First-principles data

## adsorbate-free Ag(111), etch step NF3(g) → F (on 3 Ag) + NF2 (near the surface, with no covalent bond to it) (NF3 breaking its N-F bond), A = 1.15 nm² per surface cell
rev-vdW-DF2//r2SCAN+rVV10 results
remark: not checked against measurements
E_ads of the reactant prior to reaction (more negative = stronger binding): -0.11 eV

## Ti2AlC (P63/mmc), Ag migration by the interstitial mechanism
HSE06 on r2SCAN geometries results
remark: not checked against measurements; a hybrid on so coarse a k-mesh is unreliable in a metal
migration barrier within the (001) plane: 0.29 eV

## O3 adsorbate on a fluorinated anatase TiO2(101) slab with 5.2 nm⁻² terminal F and 5.2 nm⁻² bridging F, associative (non-dissociative) adsorption at 0.86 nm⁻²
r2SCAN+rVV10 results
shortest nonbonded O···Ti distance between adsorbate O and surface Ti: 3.79 Å
largest Δr(O–O) upon adsorption: 0.003 Å

## SiH3SiH2 on the (110) surface of molybdenum precovered with 8.0 oxygen atoms per nm², lateral cell area: 1.12 nm²
RPBE//rev-vdW-DF2 results
remark: the same calculation in rev-vdW-DF2 missed its lab check on clean surfaces; the layer rearranges into a higher form than its reference, and a lower one may exist; an adsorbate has partly split
energy of formation from SiH4(g) and H2(g): -0.93 eV
adsorption energy penalty vs. the clean surface (positive = weaker binding): 0.67 eV

## CTi (Fm-3m), chlorine atoms randomly occupying carbon lattice sites, 2.9 defects per 100 lattice sites, i.e. 6% of the C sublattice
LDA on PBEsol geometries results
DOS at EF: 0.20 states/(eV atom)

## interstitial O at the coincidence interface of NiAl(110) with bcc Ta(110), 1 solute per 0.70 nm², 2:3 surface unit cell match, twist angle 0°, Ta strain 0.1% and 0.1%
PBEsol results
remark: the same calculation in r2SCAN missed its lab check; an idealized interface, with no sites tried inside the Ta; the conductor would break within itself first
solute-induced change in the work of separation per solute atom in the Rice-Wang model, solute on the Ta side after fracture (negative = embrittling): -0.77 eV

## monoclinic HfO2(001) on amorphous SiO2, O vacancy with 2 La in place of 2 Hf beside it (charge +2; 1.0 Å into the monoclinic HfO2 from the interface; nearest its centre are La at 1.7 Å, La at 1.8 Å and O at 2.1 Å) in a stack
PBEsol on HSE06 geometries results
remark: atoms' shifts narrowly missed their lab check; one small model of the interface
initial-state shift in the 1s binding energy of one oxygen atom caused by the defect centered 3.7 Å away: 0.42 eV
initial-state shift in the 1s binding energy of one oxygen atom caused by the defect centered 3.9 Å away: 0.63 eV
initial-state shift in the 1s binding energy of one oxygen atom caused by the defect centered 4.0 Å away: 0.52 eV
defect-induced O 1s XPS binding energy shift in the initial-state approximation for the one atom of the lower-valued of 2 types located 4.1 Å from the center of the defect: 0.65 eV
defect-induced initial-state O 1s binding-energy shift for one atom 4.1 Å from the defect center (higher-valued of 2 site types at that distance): 3.99 eV
initial-state shift in the 2p binding energy of one silicon atom caused by the defect centered 4.3 Å away: 0.59 eV

## monoclinic ZrO2 (P21/c), vacancy of Zr, net spin 1 μB at charge -1 and 0 μB at charge -2, in a metastable form at charge -1
HISS + one-dimensional multiphonon theory with HSE06 coupling results
remark: one charge is never the lowest (negative U); the host also self-traps holes; from an extrapolated curve; near or past the s-wave limit, so it only shows fast capture; such values missed their lab check badly, and real capture can be far faster
σp (direct multiphonon, 300 K, q = -2): 2.4e-15 cm²

## the gas-phase dissociation HfF3(NH2)⁺ → HfF3⁺ + NH2
ωB97M-V//ωB97X-D3(BJ) results
remark: not checked against measurements
ΔE of dissociation at 0 K: 2.69 eV

## gas-phase fragmentation [GaCl3(AsH3)]⁻ (weakly associated fragments) → [GaCl2(AsH3)]⁻ + Cl
ωB97M-V//ωB97X-D3(BJ) results
remark: not checked against measurements
ΔE of dissociation at 0 K: 2.92 eV

## Cu2O(100) with a bridging OH density of 5.6 nm⁻², as a model of the native oxide on Cu, reaction Ru(tmm)(CO)3 → Ru(tmm)(CO)2* + CO (Ru(tmm)(CO)3 = tricarbonyl(trimethylenemethane)ruthenium) at a full inhibitor layer of acetic acid (bound by AcOH + OH* → C2H3O2* + H2O; 5.6 per nm²), at a gas pressure of 10 Pa, in a 1.43 nm² simulation cell
transition-state theory on HSE06-D3(BJ)//r2SCAN+rVV10 results
remark: not checked against measurements; a surface atom is drawn up, over an unknown barrier; from a constrained structure, not a true saddle; its electronic state is in doubt; the final products' energy is unknown; with estimated vibrations
log10 of the net rate per site in s⁻¹ at 150 °C, for this reaction in the absence of competing ones: -66.2
log10 of the net rate per site in s⁻¹ at 250 °C, for this reaction in the absence of competing ones: -53.8
log10 of the net rate per site in s⁻¹ at 350 °C, for this reaction in the absence of competing ones: -45.3

## asymmetric 27.8° grain boundary (2 -8 7)/(-10 4 1) (Σ13) in fluorite NiSi2
r2SCAN + Landauer transport results
remark: this method missed its lab check on pure metals' clean boundaries
resistance-area product: 4.12 fΩ m²
electron reflection coefficient R (mean), (2 -8 7) side incidence: 69.7 %
electron reflection coefficient R (mean), (-10 4 1) side incidence: 68.4 %
Landauer–Büttiker conductance per unit area: 0.1675 ×10¹⁵ S/m²

## the gas-phase dissociative electron attachment e⁻ + InCl(OEt) → InCl + OEt⁻
CCSD(T)//ωB97X-D3(BJ) results
remark: not checked against measurements
thermochemical threshold Eth(0 K): -0.60 eV

## Cu (Fm-3m), complex of two titanium atoms replacing two copper atoms, 108-site supercell, 2.71 Å apart, on lattice sites 2.53 Å apart, sharing 4 host neighbours, parallel moments
RPBE on rescaled r2SCAN geometries results
remark: the same calculation in r2SCAN missed its lab check on indium's pairs in Cu and Ag; the interaction reaches far, so further shells and periodic images may matter
Eb (positive if bound): -0.034 eV

## amorphous Ta2O5 with 4.7 OH/nm², reaction O-H* + Ru(EtCp)2 → O-Ru(EtCp)* + EtCpH (Ru(EtCp)2 = bis(ethylcyclopentadienyl)ruthenium) at a full inhibitor layer of acetic acid (bound by AcOH + OH* → C2H3O2* + H2O; 3.9 per nm²), less one molecule per cell,, slab cell with a surface area of 1.27 nm²
ωB97M-V//r2SCAN+rVV10 results
remark: not checked against measurements; one patch of a glass that a learned potential made; other bonds change too; the slab has a lower form
reaction energy from the separated reactants to the adsorbed products: 0.20 eV
reaction energy from the separated reactants to the separated products: 1.42 eV

## OH-terminated α-cristobalite SiO2(101) with 4.9 single Si-OH groups per nm², band of the O-H stretch of OH bonded to Si (3 modes per cell) at the reacting site before the step O-H* + SiMe3Cl → O-SiMe2Cl* + CH4, A_cell = 1.6 nm²
r2SCAN+rVV10 results
remark: such values missed their lab check in r2SCAN+rVV10
intensity-weighted centroid of the harmonic frequencies: 3772 cm-1
fundamental frequency in the Morse oscillator model: 3582 cm-1
harmonic wavenumber ν̃ of the deuterated analogue (D instead of H): 2747 cm-1

## gaseous GaH(SMe), name: hydrido(methanethiolato)gallium
ωB97M-V//ωB97X-D3(BJ) results
remark: not checked against measurements
first adiabatic ionization energy: 6.83 eV

## clean NiAl(110), surface Al atom (bonded to 6 Ni and 3 Al, and to O of the adsorbate; 0.2 Å above the adsorbate-free surface's top heavy atom) beside intact adsorbed Ti(OMe)4, at a coverage of 1.08/nm²
PBEsol ΔSCF on r2SCAN+rVV10 geometries results
remark: its lab check passed, but had no case like this; its calibration, in a metal, may not carry over
binding energy of the Al 2p3/2 photoemission line (zero at the Fermi level, calibrated using one measured line): 72.78 eV

## amorphous InGaZnO4 quenched at 270 K/ps, In atom (with a share of the trapped electrons; neighbours O at 2.11, 2.18, 2.19, 2.44 and 2.58 Å; nearest metal Ga at 2.72 Å; 1.71 Å from the defect) at an O vacancy (charge 0; the missing O was bonded to 2 In and 1 Ga; nearest metals Ga at 1.6 Å, In at 1.7 Å, In at 2.5 Å, In at 3.5 Å and In at 3.5 Å)
r2SCAN results
remark: not checked against measurements; a learned potential made the glass; with the core hole its sign may differ
initial-state In 1s binding energy relative to the average for indium in the defect-free film: 0.45 eV
In 1s binding energy shift in the initial-state approximation, relative to the same atom without the defect: 0.43 eV

## Au2Ba (P6/mmm)
RPBE results
cell length a: 4.948 Å
c lattice constant: 4.323 Å
measured: a = 4.804, c = 4.119 Å (diffraction)

## polar orthorhombic (Pca21) ZrO2 with Si on 6.25% of the cation sites, (111) epitaxial film, +1% biaxial strain, alloy modeled by one Zr30Si2O64 SQS
LDA results
remark: not checked against measurements; the polar phase is strongly distorted
calculated band gap (counting any defect levels): 3.73 eV

## amorphous InGaO_x (In/Ga = 1/1), O atom (bonded to 3 Ga at 1.85 to 1.91 Å), quenched structure 2, no defects
LAK on r2SCAN geometries results
remark: such values missed their lab check; a learned potential made the glass
C_Q (e²qQ/h) of ¹⁷O: 5.54 MHz

## C at the coincidence interface of Ru(0001) with Ti-terminated TiN(111), one solute atom per 1.01 nm², matched at 16:13 surface cells, rotated by 13.9°, TiN strained by 0.3% and 0.3%
RPBE results
remark: not checked against measurements; an idealized interface, with no sites tried inside the TiN
minimum segregation energy over all sites, relative to an interstitial site in bulk Ru (negative if bound): -1.82 eV

## AsGa (F-43m), (111)[11-2] shear with a fixed superimposed hydrostatic pressure of 8 GPa, other stresses relaxed to their hydrostatic values, stress and strain in excess of the hydrostatic preload
PBEsol results
remark: not checked against measurements
theoretical strength in shear τth (first local maximum of the Cauchy stress): 4.15 GPa
γ_eng at τ_peak: 21 %